Calculated properties

Q: What does DFT (r2SCAN) give for MgZn₂O₃ [#139] (ε_biax = -1.6% in the (001) plane)?
A: The volume is 9.5 Å³ per atom.

Task: estimate the DFT (PBEsol) result for SO₂ (sulphur dioxide) [#46].
Answer: volume 23.9 Å³ per atom
In the lab, SO2 (Aea2) shows a volume of 18.45 Å³/atom (143 K, diffraction).

Q: What does SevenNet-0+D3(BJ) (machine-learned potential) give for In₂Al₃N₅ [#160] (ε_biax = +1% in the (0001) plane)?
A: The volume is 12.7 Å³ per atom.

Q: What does SevenNet-0 (machine-learned potential) give for CrAu₂Pd [#123]?
A: The volume is 16.6 Å³ per atom.